DFT results

AlCo4Pt4 (I4/mmm) by DFT (LDA) -> density of states within about 0.2 eV of the Fermi level 1.081 states/eV per atom, spin polarisation near the Fermi level -47.10 %, shear modulus (Hill average) 106.9 GPa, Young's modulus (Hill average) 278.5 GPa, elastic constant C11 361.1 GPa, elastic constant C12 129.6 GPa
Al5Rh2Ti (Cm), -1.6% axial strain in the [001] direction by DFT-PBEsol -> density of states within about 0.2 eV of the Fermi level 0.517 states/eV per atom, energy relative to the unstrained cell 1.862 meV/atom, uniaxial stress, positive in tension -2.584 GPa
selenium (Se) (Pm-3m) by vdW-DF2 -> density of states within about 0.2 eV of the Fermi level 0.621 states/eV per atom, mean Fermi velocity 13.62 10⁵ m/s
Ti5In2 (C2/m), -2% uniaxial strain along [001] by DFT-PBEsol -> density of states within about 0.2 eV of the Fermi level 1.055 states/eV per atom, energy relative to the unstrained cell 2.642 meV/atom, uniaxial stress, positive in tension -2.040 GPa
AlNi4U (F-43m) by DFT-PBEsol -> density of states within about 0.2 eV of the Fermi level 1.404 states/eV per atom
NbPb2S5Se (P3m1) by r2SCAN+rVV10 -> density of states within about 0.2 eV of the Fermi level 0.348 states/eV per atom
C40 vanadium disilicide (P6_222), +2% axial strain in the [0001] direction by DFT-r2SCAN -> density of states within about 0.2 eV of the Fermi level 0.584 states/eV per atom, energy relative to the unstrained cell 6.834 meV/atom, uniaxial stress, positive in tension 8.348 GPa
ordered Nb3In0.5Ga0.5 (Pm-3), +2.4% axial strain in the [111] direction by MS2 (remark: doubtful: the cells may differ in a second way, such as a distortion that only some of them made, so their differences needn't come from the stated change) -> density of states within about 0.2 eV of the Fermi level 1.302 states/eV per atom
D03-ordered triiron aluminide, (111) in-plane biaxial strain of +2% by DFT-PBEsol -> density of states within about 0.2 eV of the Fermi level 0.905 states/eV per atom, mean Fermi velocity 2.408 10⁵ m/s, spin polarisation near the Fermi level -47.73 %, largest spin moment on one atom 2.353 μB, magnetocrystalline anisotropy (positive for an easy axis) -0.032 meV/atom, magnetocrystalline anisotropy per volume (positive for an easy axis) -0.439 MJ/m³; vs experimental value: unstrained Fe3Al (D03, Fm-3m): ordered moment = 1.46 μB (for Fe, 298 K, A site, neutron diffraction), magnetic anisotropy constant = -0.008 MJ/m³ (300 K, ordered)
Ir6CrMo (P4/mmm) by MS-PBEl -> density of states within about 0.2 eV of the Fermi level 0.572 states/eV per atom, spin polarisation near the Fermi level 38.91 %, largest spin moment on one atom 2.327 μB
SeTe (C2/m) by MN12-SX -> density of states within about 0.2 eV of the Fermi level 0.217 states/eV per atom, mean Fermi velocity 8.848 10⁵ m/s
CoRhZr4 (I422) by N12 -> density of states within about 0.2 eV of the Fermi level 1.395 states/eV per atom
CsCl-type CdAg by DFT-r2SCAN -> density of states within about 0.2 eV of the Fermi level 0.249 states/eV per atom, mean Fermi velocity 15.64 10⁵ m/s
RhTi2 (I4/mmm) by DFT-PBEsol -> density of states within about 0.2 eV of the Fermi level 0.468 states/eV per atom, mean Fermi velocity 4.165 10⁵ m/s
FeAu (P4/mmm) by DFT-PBEsol -> density of states within about 0.2 eV of the Fermi level 0.957 states/eV per atom, spin polarisation near the Fermi level -72.89 %, largest spin moment on one atom 2.840 μB; vs experimental value: FeAu (P4/mmm): ordered moment = 2.5 μB (film, for Fe)
Sn7Ir2Ca (I4/mmm) by DFT-HSE06 -> density of states within about 0.2 eV of the Fermi level 0.319 states/eV per atom
Pd4Os3 (C2/m), in the Fe3Pd4 lattice by DFT-r2SCAN -> density of states within about 0.2 eV of the Fermi level 0.935 states/eV per atom, shear modulus (Hill average) 139.7 GPa, Young's modulus (Hill average) 365.9 GPa, Poisson's ratio (Hill average) 0.310, longitudinal speed of sound in a polycrystal 5.469 km/s, transverse speed of sound in a polycrystal 2.870 km/s
AlCaBr6 (Fm-3m) by HSEsol -> density of states within about 0.2 eV of the Fermi level 0.877 states/eV per atom
TiBrI2 (Ama2), +3% uniaxial deformation along [010], cell otherwise fixed by DFT (LDA) (remark: doubtful: the k-mesh, or the interpolation on it, may be too coarse) -> density of states within about 0.2 eV of the Fermi level 1.159 states/eV per atom, spin polarisation near the Fermi level 83.33 %, largest spin moment on one atom 0.529 μB
CoNi2Ga3 (P4/mmm) by OFR2 -> density of states within about 0.2 eV of the Fermi level 0.517 states/eV per atom
cubic Laves phase Co2Zr, (001) in-plane biaxial strain of +0.5% by DFT-r2SCAN -> density of states within about 0.2 eV of the Fermi level 1.220 states/eV per atom, energy relative to the unstrained cell 0.678 meV/atom, mean in-plane stress, positive in tension 1.542 GPa
Ga6Al2Sc (P6/mmm) by DFT-r2SCAN -> density of states within about 0.2 eV of the Fermi level 0.399 states/eV per atom
Ca2Ni3P (R-3m) by DFT (LDA) -> density of states within about 0.2 eV of the Fermi level 0.539 states/eV per atom
Ca2CuO3 (Immm), at 10 GPa by DFT-r2SCAN -> density of states within about 0.2 eV of the Fermi level 0.110 states/eV per atom
Ru3Ti2Y (P4/mmm) by DFT-PBEsol -> density of states within about 0.2 eV of the Fermi level 0.382 states/eV per atom
hexagonal close-packed titanium, shear strain of +6.75% between the [0001] and [11-20] directions by HSEsol (remark: doubtful: the average over energy may be far from the value at the Fermi level itself, and can even change the other way) -> density of states within about 0.2 eV of the Fermi level 0.590 states/eV per atom
AgLaO3 (Pm-3m) by DFT-PBEsol -> density of states within about 0.2 eV of the Fermi level 0.172 states/eV per atom
Sc4ZrN5 (I4/m) by AM05 -> density of states within about 0.2 eV of the Fermi level 0.144 states/eV per atom
PbCoLu (P6_3/mmc) by DFT (LDA) -> density of states within about 0.2 eV of the Fermi level 0.665 states/eV per atom
Nb (Fd-3m) by DFT (LDA) -> density of states within about 0.2 eV of the Fermi level 0.951 states/eV per atom, shear modulus (Hill average) 48.49 GPa, Young's modulus (Hill average) 134.0 GPa, energy relative to the bcc structure 190.4 meV/atom, Poisson's ratio (Hill average) 0.382, longitudinal speed of sound in a polycrystal 5.411 km/s; vs experimental value: Nb (Im-3m): shear modulus = 38.2 GPa (polycrystal, 293 K, compact niobium), Poisson's ratio = 0.38, longitudinal speed of sound = 4.92 km/s (polycrystal, 293 K); Nb (bcc, Im-3m): Young's modulus = 103.95 GPa (293 K)
TiSc2Mg2 (I4/mmm), shear strain of +0.75% between the [001] and [110] directions by BLYP -> density of states within about 0.2 eV of the Fermi level 0.885 states/eV per atom
Al2GaPdIr2Zr3 (Amm2) by DFT-PBEsol -> density of states within about 0.2 eV of the Fermi level 0.447 states/eV per atom